RS-DDH predicts that rock-salt NY (biaxially strained by -1% in the (111) plane) has a calculated smallest direct gap of 1.218 eV. When unstrained NY (Fm-3m) is measured, the smallest direct gap is 1.45 eV (powder, optical absorption edge).
HSE06+D3 predicts that C18H10Cl2O2Se2 [P-1] (remark: doubtful) has a hole mass (harmonic mean over directions) of 5.643 m_e.
HSE12s gives CdGeLi2Se2Te2 [Fmm2] a calculated band gap of 1.43 eV.
r2SCAN meta-GGA predicts that BaCaPb4 [Pnma] (+1.5% biaxial strain in the (010) plane) has a lattice constant a of 9.661 Å, a lattice constant b of 7.173 Å, a lattice constant c of 11.97 Å, a density of 8.054 g/cm³, a mean distance to the nearest neighbour of 3.242 Å and a shortest distance from Ca to its first shell of neighbours of 3.216 Å.